Simulation summary

With HSE, we obtain for Sr2CuFeO3S (space group P4/nmm) a calculated energy gap of 2.5 eV. Calculations on Ba3SrCr4(PO4)8 (space group C2/m) with r²SCAN+U (remark: the magnetic order is undecided) yield a largest local moment of 1.78 μB, a magnetisation μ0M of 0.15 T and a magnetic energy difference ΔE = E_other − EFM (lowest-energy other order) of 0.0 meV per magnetic atom. Calculations on Ag5Ga2 (space group C2/c) with r²SCAN yield a cell volume per atom of 17 Å³ per atom. With r²SCAN+rVV10, we obtain for the (021) face of Ca3Au2Bi2 (space group Cmmm) an E_surf of 0.8 J m-2. Calculations on Tl3ErSe3 (space group P2_1/m) with HSE (remark: 4f levels left out) yield a calculated smallest valence-to-conduction band separation at the same k-point of 2.01 eV and a calculated E_gap with SO coupling of 1.26 eV. With GGA-PBEsol, we obtain for L12 scandium trialuminide (space group Pm-3m) a bulk modulus B0 of 92 GPa. As measured, it has a bulk modulus of 91.5 GPa (L12 ordered cubic, 298 K). Calculations on magnesium tetraboride (space group Pnma) with r²SCAN yield a crystallographic density Dx of 2.53 g/cm3, an energy relative to the most stable decomposition products of -5 meV atom⁻¹ and a cohesion energy of 5.45 eV/atom. Experiment gives it a density of 2.495 g/cm³ (pycnometry). With r²SCAN, we obtain for β-calcium chromite a G of 114 GPa and an E of 287 GPa. With r²SCAN, we obtain for La2Zn5Al (space group Amm2) a G of 42 GPa and an E of 105 GPa. Calculations on the P_i defect in Cu3SbTe4 (space group I-42m) with r²SCAN+rVV10 yield an Eb of one added P atom of -1.51 eV, a lattice volume expansion due to a single phosphorus interstitial of 17.4 Å3 and a ΔM_tot of the cell on adding one P atom of 0.00 μB. Calculations on the (113) face of YCuSb2 (space group P4/nmm) with r²SCAN yield a work function of 4.1 eV. Calculations on the (100) face of NaInGe2O6 (space group C2/c) with r²SCAN (remark: perhaps lowered by a distortion) yield an E_surf of 1.1 J m-2. With r²SCAN, we obtain for the (12-1) face of Mg7Zn16BeS24 (space group Pm) an E_surf of 0.5 J m-2. With r²SCAN, we obtain for the (101) face of Ag2CdSiO4 (space group I-4) (remark: may be polar) an E_surf of 0.7 J m-2. With HSE, we obtain for BaCa2Br6 (space group P-31m) a calculated smallest valence-to-conduction band separation at the same k-point of 5.96 eV. Calculations on the (201) face of NdPd2Si (space group Pnma) with r²SCAN yield an E_surf of 1.3 J m-2. With r²SCAN, against HSE06's band edges, we obtain for the Fe_i defect in InAl2P3 (space group Cc) an EC − ED of 0.71 eV and a deepest defect transition level, from the nearer of the VBM and CBM of 0.71 eV. With G0W0 with spin-orbit coupling, we obtain for ilmenite lithium niobate a calculated energy gap of 6.0 eV. In experiments on LiNbO3 (R3c), the band gap is 4.0 eV (approximate value). Calculations on gallium(III) selenide (space group R-3m) with r²SCAN+D4 yield a calculated energy gap of 0.0 eV. Experiment gives Ga2Se3 (phase not stated) a band gap of 2.0 eV. With r²SCAN+rVV10, we obtain for InGe2SbTe5 (space group P3m1) a net spin moment of 0.0 μB per atom. Calculations on RbBa7Ru16O48 (space group P-31m) with r²SCAN yield a net spin moment of 0.0 μB per atom. With r²SCAN+rVV10, we obtain for ThMoSn2 (space group Pnma) a calculated energy gap of 0.0 eV. Calculations on Sr4Cu2O7 (space group P2_1/c) with r²SCAN yield an E_f(V_O) at the surface of 1.41 eV. Calculations on Sr2Pt3CuSi4 (space group P-4m2) with r²SCAN yield a bulk modulus B0 of 119 GPa.